formula; space group; case; functional; remark; result; expt.
Ta3SiC4; P-43m; -; DFT-PBE; doubtful: it includes the strain energy of another functional's geometry; energy of formation 0.1 eV/atom; -
ordered PdSn₀.₅Si₀.₅; Pmn2₁, No. 31; -; DFT-PBEsol; -; density of states within about 0.2 eV of the Fermi level 0.240 states/eV per atom; -
spinel cadmium chromium sulfide; -; +1.5% isotropic strain within the (001) plane; PET-OMat-S (machine-learned potential); -; "energy relative to the unstrained cell 2.174 meV/atom; mean in-plane stress, positive in tension 1.294 GPa"; -
ordered Ga₀.₅Al₀.₅N; Pm, No. 6; +0.75% isotropic strain within the (100) plane; DFT-PBEsol; -; "longest distance from Ga to its first shell of neighbours 2.121 Å; strain normal to the (100) plane -0.341 %"; -
CaHgOS; P6₃mc, No. 186; +1.6% isotropic strain within the (0001) plane; DFT-r2SCAN; -; "lattice constant a 3.913 Å; lattice constant c 12.19 Å; density 5.934 g/cm³; mean distance to the nearest neighbour 2.316 Å; shortest distance from S to its first shell of neighbours 2.598 Å; longest distance from S to its first shell of neighbours 2.598 Å"; -
CoPt2Ni; Pmmm; -; DFT-PBE; -; volume 13 Å³/atom; -
2H-gallium antimonide; -; fixed AlSb cell; AM05; -; "elastic constant C44 25.10 GPa; Poisson's ratio (Hill average) 0.232; longitudinal speed of sound in a polycrystal 4.051 km/s; transverse speed of sound in a polycrystal 2.392 km/s; elastic Debye temperature 254.8 K"; "unstrained GaSb (F-43m): longitudinal speed of sound 4.3 km/s, transverse speed of sound 2.52 km/s; unstrained GaSb (zincblende, F-43m): Poisson's ratio 0.31, Debye temperature 266 K (300 K)"
Mo₄S₃Se₂Te₃; Pm, No. 6; +3% isotropic strain within the (001) plane; PBE+D3(BJ); -; "longest distance from S to its first shell of neighbours 2.446 Å; strain normal to the (001) plane -1.398 %"; -
In2GaSb3; I-4m2; -; DFT-PBE; -; "lattice constant a 4.589 Å; lattice constant c 19.55 Å; density 5.362 g/cm³; mean distance to the nearest neighbour 2.794 Å"; -
CdHgMgS₃; P3m1, No. 156; -; PET-OMAD-S (machine-learned potential); -; bulk modulus 58 GPa; -
antiperovskite CGaMn₃; -; -; PW91; -; "density of states within about 0.2 eV of the Fermi level 0.706 states/eV per atom; spin polarisation near the Fermi level -39.65 %; largest spin moment on one atom 1.269 μB"; ordered moment 1.54 μB (powder, for Mn, 150 K, neutron diffraction)
SbNbAs2I2; Imm2; -; DFT-r2SCAN; doubtful: the average over energy may be far from the value at the Fermi level itself, and can even change the other way; density of states within about 0.4 eV of the Fermi level 0.299 states/eV per atom; -
CaO₂SeSn; Amm2, No. 38; under 10 GPa; PBE0@PBE; -; calculated band gap 2.2 eV; -
N₄PbSi₂; I4̄2d, No. 122; -; GFN1-xTB (tight binding); without LO-TO splitting; top optical phonon 826 cm-1; -
AgCaP; P6̄2m, No. 189; +1% [0001] uniaxial strain; DFT-PBE; -; "lattice constant a 7.049 Å; lattice constant c 4.244 Å; density 4.881 g/cm³; mean distance to the nearest neighbour 2.764 Å; shortest distance from P to its first shell of neighbours 2.682 Å; longest distance from P to its first shell of neighbours 3.005 Å"; unstrained AgCaP (P-62m): a = 7.045, c = 4.174 Å (powder, Guinier X-ray diffraction)
ordered CdS₀.₅Se₀.₅; P4/mmm, No. 123; -1.6% [001] uniaxial strain; DFT-PBEsol; -; "energy relative to the unstrained cell 1.922 meV/atom; uniaxial stress, positive in tension -1.667 GPa"; -